First-principles data

GGA-PBEsol predicts that C4CaHgN4S4 (I-4) has a volume per atom of 20.5 A^3/atom. r²SCAN gives La2Cr4SiGe3C2 (I4mm) a volume per atom of 15.6 A^3/atom. optB88-vdW gives MgZrIrIn (F-43m) a volume per atom of 18.2 A^3/atom. r²SCAN predicts that AlCdGaSe2Te2 (C2) has a volume per atom of 29.6 A^3/atom. In the lab, unstrained CoTa2 (I4/mcm) shows a volume of 15.49 Å³/atom (diffraction). r²SCAN+SOC predicts that CoTa2 (I4/mcm) (biaxially strained by +1% in the (110) plane) has a volume per atom of 15.4 A^3/atom. rev-vdW-DF2 predicts that CoRuSi3V (R3m) (pressurized to 3 GPa) has a volume per atom of 14.0 A^3/atom. rev-vdW-DF2 gives Hf3P4Ta (P3m1) a volume per atom of 17.4 A^3/atom. vdW-DF-cx predicts that HfMo5 (P4/mmm) has a volume per atom of 16.1 A^3/atom. r²SCAN predicts that Cd3GaIn2P3Se3 (Cm) has a volume per atom of 26.0 A^3/atom. Experiment gives NbSe2 (P-6m2) a volume of 21.56 Å³/atom (diffraction). LDA gives NbSe2 (R-3m) a volume per atom of 20.9 A^3/atom. r²SCAN gives GaTiZn2 (P4/mmm) a volume per atom of 14.6 A^3/atom. PET-OMat-S (machine-learned potential) gives CdI4Li2 (P-42m) a volume per atom of 38.5 A^3/atom. r²SCAN gives HgTe5Zn4 (R3m) (pressurized to 1.5 GPa) a volume per atom of 29.0 A^3/atom. optB88-vdW predicts that HfS6TiZr (Cm) has a volume per atom of 21.2 A^3/atom. GGA-PBEsol gives CaLaZn (Cm) (remark: doubtful: it relaxed to a cell whose proportions differ from the given one's by over 8%) a volume per atom of 28.9 A^3/atom. optB86b-vdW predicts that LaRu2Si2Y (P4mm) has a volume per atom of 20.1 A^3/atom.